DFT results

Crystal; Symmetry; Case; Method; Result; experimental value
TaRuCoPt; Pmmm, no. 47; Rh_Co defect, 1 of 8 replaced; PBEsol; "lattice constant a 3.733 Å; lattice constant b 3.779 Å; lattice constant c 3.925 Å; mean distance from the doped site to its 12 nearest neighbours 2.723 Å; change in volume per atom 0.760 %"; -
LiZnBO3; P-1; Ge substituting for B (site 2 of 2), 1 in 8; r2SCAN; "lattice constant a 5.034 Å; lattice constant b 6.212 Å; lattice constant c 8.162 Å; mean distance from the doped site to its 3 nearest neighbours 1.763 Å; change in volume per atom 4.312 %"; -
YCo9Si2; I41/amd, no. 141; Mn_Co defect (12-fold site), 1 of 18 replaced; PBEsol; "lattice constant a 9.547 Å; lattice constant c 6.203 Å; mean distance from the doped site to its 12 nearest neighbours 2.571 Å; change in volume per atom 0.756 %"; -
RbKSc2S4; P-6m2, no. 187; -; r2SCAN; "lattice constant a 3.834 Å; lattice constant c 14.86 Å"; -
Th2S3-type Ti2O3; Pnma, no. 62; -; HSE06; "lattice constant a 7.770 Å; lattice constant b 2.819 Å; lattice constant c 8.114 Å"; a = 7.825, b = 2.851, c = 8.097 Å (powder, X-ray diffraction, on the paper's own axes)
AgNCO; Cmcm, no. 63; Si_O defect, x_Si = 12.5%; r²SCAN+rVV10; "lattice constant a 3.751 Å; lattice constant b 10.87 Å; lattice constant c 5.797 Å; mean distance from the doped site to its nearest neighbour 1.735 Å; change in volume per atom 3.264 %"; -
RbNa2SbO4; I222, no. 23; -; r2SCAN; "lattice constant a 5.952 Å; lattice constant b 5.952 Å; lattice constant c 7.644 Å; density 3.890 g/cm³; mean distance to the nearest neighbour 2.123 Å; mean distance from Sb to its 4 nearest neighbours 1.893 Å"; -
Sr3HfAl2O9; P-3m1, no. 164; -; r2SCAN; "lattice constant a 5.511 Å; lattice constant c 6.784 Å"; -
Heusler FeCo2Ge; Fm-3m; Pb substituting for Co, 1 in 16; r2SCAN; "lattice constant a 5.810 Å; mean distance from the doped site to its 8 nearest neighbours 2.690 Å; change in volume per atom 5.701 %"; -
Sc5Ru4Ga; P4/mmm; Zn substituting for Ga, 1 in 4; r2SCAN; "lattice constant a 3.232 Å; lattice constant c 16.10 Å; mean distance from the doped site to its 14 nearest neighbours 3.049 Å; change in volume per atom 0.026 %"; -
PtTe; R-3m, no. 166; substitutional vanadium on the Pt site, 1 of 14 replaced; r²SCAN+rVV10; "lattice constant a 3.966 Å; lattice constant c 20.18 Å; mean distance from the doped site to its 6 nearest neighbours 2.607 Å; change in volume per atom -0.132 %"; -
GaAl2N3; C2/m, no. 12; -; HSE06; "lattice constant a 12.61 Å; lattice constant b 2.894 Å; lattice constant c 5.794 Å"; -
Ti3ZnC2 MAX phase; -; -; r2SCAN; "lattice constant a 3.064 Å; lattice constant c 18.53 Å"; a = 3.094, c = 18.721 Å (powder XRD)
Y8S7; I4/mmm, no. 139; Sc_Y defect (6-fold site), 1 of 16 replaced; r2SCAN; "lattice constant a 7.752 Å; lattice constant c 10.97 Å; mean distance from the doped site to its 6 nearest neighbours 2.680 Å; change in volume per atom -1.090 %"; -
pyrite-type PdN2; Pa-3; -; r2SCAN; "lattice constant a 5.015 Å; density 7.081 g/cm³; mean distance to the nearest neighbour 1.555 Å; mean distance from N to its nearest neighbour 1.227 Å"; -
VMo2NbSe8; P-6m2; P substituting for Se (site 4 of 4), 1 in 24; r²SCAN+D3(BJ); "lattice constant a 3.356 Å; lattice constant c 25.46 Å; mean distance from the doped site to its 3 nearest neighbours 2.445 Å; change in volume per atom -0.478 %"; -
H4CdCN2OCl2; P-1; Te substituting for Cl (2-fold site), 1 in 8; r²SCAN+D3(BJ); "lattice constant a 3.844 Å; lattice constant b 7.890 Å; lattice constant c 9.734 Å; mean distance from the doped site to its nearest neighbour 2.557 Å; change in volume per atom 1.801 %"; -
cinnabar-type CdTe; P3121, no. 152; Mo_Cd defect, 1 of 12 replaced; r2SCAN; "lattice constant a 4.433 Å; lattice constant c 10.53 Å; mean distance from the doped site to its 4 nearest neighbours 2.868 Å; change in volume per atom -4.601 %"; -
Ta2O5; Cmmm, no. 65; Mo_Ta defect, x_Mo = 25%; r2SCAN; "lattice constant a 3.876 Å; lattice constant b 12.91 Å; lattice constant c 3.838 Å; mean distance from the doped site to its 6 nearest neighbours 1.967 Å; change in volume per atom -0.500 %"; -
rhombohedral Bi; R-3m; Ag substituting for Bi, 1 in 32; r2SCAN; "lattice constant a 4.504 Å; lattice constant c 12.28 Å; mean distance from the doped site to its 6 nearest neighbours 3.186 Å; change in volume per atom -2.259 %"; -
orthorhombic SrCuO2; -; In_Cu defect, 1 of 8 replaced; r2SCAN; "lattice constant a 3.559 Å; lattice constant b 16.30 Å; lattice constant c 3.996 Å; mean distance from the doped site to its 4 nearest neighbours 2.108 Å; change in volume per atom 1.564 %"; -
Ga8PAs7; R3, no. 146; Ge_As defect (site 1 of 3), 1 of 14 replaced; PBEsol; "lattice constant a 9.702 Å; lattice constant c 11.97 Å; mean distance from the doped site to its 4 nearest neighbours 2.457 Å; change in volume per atom -0.265 %"; -
NpFe4Al8; I4/mmm, no. 139; -; PBEsol; "lattice constant a 8.622 Å; lattice constant c 4.937 Å"; -
CaAu2GaAl; I-4m2, no. 119; -; r2SCAN; "lattice constant a 4.172 Å; lattice constant c 11.64 Å; density 8.697 g/cm³; mean distance to the nearest neighbour 2.722 Å; shortest distance between two atoms 2.589 Å"; -
TaFeSi; Pnma, no. 62; Mo_Ta defect, 1 of 8 replaced; r2SCAN; "lattice constant a 6.129 Å; lattice constant b 3.716 Å; lattice constant c 6.887 Å; mean distance from the doped site to its 16 nearest neighbours 2.866 Å; change in volume per atom -0.682 %"; -
glaserite-type Rb3NaRu2O8; -; -; PBEsol; "lattice constant a 6.043 Å; lattice constant c 7.891 Å"; -
zincblende CdS; F-43m, no. 216; -; PBEsol; "lattice constant a 5.833 Å; density 4.837 g/cm³; mean distance to the nearest neighbour 2.526 Å; mean distance from S to its 4 nearest neighbours 2.526 Å"; a = 5.818 Å (β (cubic)), density 4.82 g/cm³ (cubic)
Hf3AlN; Cmcm, no. 63; Cd_Al defect, 1 of 6 replaced; r2SCAN; "lattice constant a 3.312 Å; lattice constant b 11.39 Å; lattice constant c 8.893 Å; mean distance from the doped site to its 8 nearest neighbours 2.919 Å; change in volume per atom 0.927 %"; -
Cd3Zn2S3Te2; Cm, no. 8; -; HSE06; "lattice constant a 14.02 Å; lattice constant b 4.219 Å; lattice constant c 10.34 Å; density 5.110 g/cm³; mean distance to the nearest neighbour 2.499 Å; β of the conventional cell 119.4 °"; -
Au6GeBi2; P-3m1, no. 164; -; PBEsol; "lattice constant a 6.002 Å; lattice constant c 5.816 Å; density 15.31 g/cm³; mean distance to the nearest neighbour 2.716 Å; shortest distance between two atoms 2.599 Å"; -
Cu5AuSn2; Amm2, no. 38; -; r2SCAN; "lattice constant a 4.291 Å; lattice constant b 5.722 Å; lattice constant c 9.805 Å"; -
Y2Sc5N7; Immm, no. 71; Zr_Y defect, 1 of 4 replaced; r2SCAN; "lattice constant a 3.246 Å; lattice constant b 4.604 Å; lattice constant c 22.73 Å; mean distance from the doped site to its 6 nearest neighbours 2.253 Å; change in volume per atom -1.778 %"; -